With r2SCAN+U, we obtain for CaMn3GeO8 [Cm] a V/N of 11.1 Å3/atom.

With r²SCAN, we obtain for Ca2(BH4)3Cl [C2221] a calculated density of 1.40 g/cm^3, an energy above the convex hull of competing phases of 17 meV atom⁻¹ and a cohesive energy of the solid of 3.47 eV/atom.

Calculations on CsTaBr2Cl4 [C2/c] with G0W0 with the Bethe-Salpeter equation (from r2SCAN) (remark: estimated for the indirect exciton, with the direct one at 2.99 eV) yield a calculated optical energy gap from BSE on top of G0W0 of 2.91 eV.

Calculations on PbSnO3 [P6322] with HSE06 yield a calculated E_g of 4.17 eV. Experimentally, PbSnO3 (Fd-3m) has a band gap of 2.8 eV (powder, UV-vis diffuse reflectance).

With r²SCAN, we obtain for AlP3O9 [P-6c2] a total magnetic moment per atom of 0.00 μB per atom.

Calculations on Li3Mn2FeO6 [C2/m] with r2SCAN+U+rVV10 yield a total magnetic moment per atom of 0.00 μB per atom.

Calculations on BaPS3 [P21/c] with GGA-PBE yield an E_f of -1.20 eV/atom.

Calculations on NiGa [P213] with r2SCAN+rVV10 yield a total magnetic moment per atom of 0.00 μB per atom.

Calculations on AcCuSn [P63/mmc] with r²SCAN yield a V/N of 27.4 Å3/atom.

With r²SCAN, we obtain for Ba2CdZnO2S2 [I-4m2] a total magnetic moment per atom of 0.00 μB per atom.

Calculations on Mg2C [Fm-3m] with r2SCAN+rVV10 yield a calculated density of 2.54 g/cm^3, an energy above the convex hull of competing phases of 153 meV atom⁻¹ and a cohesive energy of the solid of 3.63 eV/atom. Experiment gives it a density of 2.503 g/cm³ (cubic).

Calculations on ZrRhSn [P-62m] with r2SCAN, from the Fermi surface yield an average unscreened plasma frequency of 2.68 eV.

Calculations on epsilon-Lu2S3 with GGA-PBE yield a B_0 of 75 GPa.

Calculations on Hf3Ga9Ge2 [P4/mmm] with GGA-PBE yield a B_0 of 86 GPa.

With GGA-PBE, we obtain for monoclinic ZrO2 [P21/c] a calculated minimum direct band gap of 3.70 eV. Experiment gives it a smallest direct gap of 5.3 eV (monoclinic, electron energy loss spectroscopy).

With r²SCAN, we obtain for FeOsB4 [Pmn21] an E_f of -0.09 eV/atom.

Calculations on Li3RhO3 [P-31c] with HSE06 yield a calculated minimum direct band gap of 3.24 eV.

With r2SCAN fit to orders, we obtain for Mg3Fe9Cr4O24 [P1] (transition: Néel) a θ_CW (fit to energies of magnetic configurations) of -1435 K.

With r²SCAN, we obtain for BaPdSbF [P4/nmm] a calculated density of 6.77 g/cm^3, an energy above the convex hull of competing phases of 37 meV atom⁻¹, a cohesive energy of the solid of 4.46 eV/atom and a DOS at E_F of 0.39 per eV per atom.

With PBE0, we obtain for SrSnN2 [I-42d] a calculated minimum direct band gap of 2.92 eV and a calculated density of 5.74 g/cm^3.

Calculations on Sr2Ru3O9(OH) [Cm] with r²SCAN yield a calculated density of 5.37 g/cm^3 and a cohesive energy of the solid of 5.01 eV/atom.

With r2SCAN+U, we obtain for Na3Ni4F18 [R3] a V/N of 12.5 Å3/atom.

Calculations on Li2SnS3 [Cmc21] with GGA-PBE yield a V/N of 22.8 Å3/atom. Experiment gives Li2SnS3 (C2/c) a volume of 18.06 Å³/atom (296 K, diffraction).

With PBEsol+DMFT at 600 K, paramagnetic, we obtain for CoMoI5 [C2/m] (double counting: following, kelvin: 600) a DMFT band gap in the paramagnetic phase of 0.0 eV, a largest persistent on-site moment along one axis in the paramagnetic DMFT solution of 2.1 Bohr magnetons and a largest DMFT instantaneous on-site magnetic moment (z component) of 2.51 Bohr magnetons.

With r2SCANh, we obtain for Fr2SiS3 [C2/m] an E_f of -1.31 eV/atom.

Calculations on Rh2BiSb [P21/m] with r²SCAN yield a total magnetic moment per atom of 0.00 μB per atom.

With r²SCAN, we obtain for Na2CuCdF7 [Imma] a calculated minimum direct band gap of 1.17 eV.

With r2SCAN+rVV10, we obtain for Sr3IrI3 [I4132] an E_f of -1.28 eV/atom.

Calculations on TaMnCoAl [F-43m] with r²SCAN yield a G of 145.7 GPa and a tensile modulus of 360 GPa.

With HSE06, we obtain for IrSBr5 [C2] a calculated minimum direct band gap of 2.48 eV.

With r2SCAN linear response, mean field, we obtain for CoFeF6 [P2/m] a mean-field T_N from linear-response exchange constants of 781 K.

With a study of an altermagnet's splitting in HSE06 (with r2SCAN+rVV10's k-mesh correction), we obtain for Cs2BeMn2Se4 [P42/nnm] (remark: from a coarse k-mesh) a mean altermagnetic spin-splitting energy calculated with the HSE06 hybrid functional of 0.112 eV.